DFT results

Task: estimate the r²SCAN+rVV10 result for La5AuTe4 [I4/m].
Answer: computed band gap 0.00 eV

Task: estimate the HSE result for KCaI₃ [Cmcm].
Answer: computed band gap 4.68 eV

Q: What does an optimally tuned hybrid with spin-orbit coupling give for Lu₂MoO₆ [C2/c]?
A: The computed band gap is 3.95 eV.

Q: What does r²SCAN+rVV10 give for LiSn2As3 [Cc]?
A: The computed band gap is 0.61 eV.

Q: What does HSE give for Lu2Mo3O12 [Pbcn]?
A: The computed band gap is 5.61 eV.

Q: What does HSE06+D3 give for Au₃Al(NO₂)₄(NO₃)₁₆ [P1̄]?
A: The computed band gap is 3.35 eV.

Task: estimate the HSEsol result for FeGa₂F₉ [P3̄m1].
Answer: computed band gap 5.30 eV

Task: estimate the an optimally tuned hybrid result for Li₇O₂Cl₃ [I4/mmm].
Answer: computed band gap 8.15 eV

Q: What does DD-r²SCANH with spin-orbit coupling give for δ′-SrSiO₃?
A: The computed band gap is 8.55 eV.

Task: estimate the HSE result for KCa7V8O16 [C2].
Answer: computed band gap 1.67 eV

Q: What does r²SCAN give for Ca7V3N9 [P21]?
A: The computed band gap is 0.60 eV.

Task: estimate the HSE result for CaY2Te4 [C2/m].
Answer: computed band gap 1.53 eV

Q: What does HSE give for Cr2GeO6 [P42/mnm]?
A: The computed band gap is 0.88 eV.

Task: estimate the HSE result for SrAl₂Sb₂O₇ [R3̄].
Answer: computed band gap 4.40 eV

Q: What does r²SCAN give for La2Rh2In [P4/mbm]?
A: The computed band gap is 0.00 eV.

Q: What does HSE give for Sr₃TeO₆ [P2₁/c]?
A: The computed band gap is 5.15 eV.

Q: What does r²SCAN give for MgGa2SnAs4 [I-4]?
A: The computed band gap is 0.60 eV.

Q: What does HSE give for AlTeI [Pnnm]?
A: The computed band gap is 3.06 eV.

In the lab, ZnO (P63mc) shows a band gap of 3.34 eV.
Q: What does HSE give for rock-salt ZnO [Fm-3m]?
A: The computed band gap is 2.74 eV.

In the lab, Mg3SbN (Pm-3m) shows a smallest direct gap of 1.3 eV (film, 295 K, optical absorption onset).
Q: What does HSE give for antiperovskite Mg₃SbN?
A: The computed band gap is 1.43 eV.

Q: What does HSE06 with spin-orbit coupling give for MgPt3O6 [Cmmm]?
A: The computed band gap is 1.23 eV.

Task: estimate the HSE result for Ba₄Zr₃TiO₁₂ [P4/mmm].
Answer: computed band gap 3.33 eV

Task: estimate the r²SCAN result for Ni3Rh2 [R-3m].
Answer: computed band gap 0.00 eV

Q: What does HSE give for Li₂Ga₇ [Cm]?
A: The computed band gap is 0.33 eV.

Q: What does DD-RSH-CAM with spin-orbit coupling give for HfGeO4 [I41/a]?
A: The computed band gap is 7.49 eV.

Q: What does G0W0 with spin-orbit coupling give for CdAlBO₄ [Pnma]?
A: The computed band gap is 5.81 eV.

Task: estimate the r²SCAN result for Ca2Pt4Zn3 [Cmce].
Answer: computed band gap 0.00 eV

Q: What does r²SCANh give for Cd₁₅Be₈RuO₂₄ [P1]?
A: The computed band gap is 0.55 eV.

Q: What does HSE give for BiRhSe [P213]?
A: The computed band gap is 0.71 eV.

Q: What does rev-vdW-DF2 give for Bi2SnTe4 [R-3m]?
A: The computed band gap is 0.33 eV.

Q: What does B3LYP give for Cu₈Zn₁₆GaAl₇S₃₂ [I4̄2m]?
A: The computed band gap is 3.05 eV.

Task: estimate the evGW0 result for AgCdInS₃ [Cm].
Answer: computed band gap 1.44 eV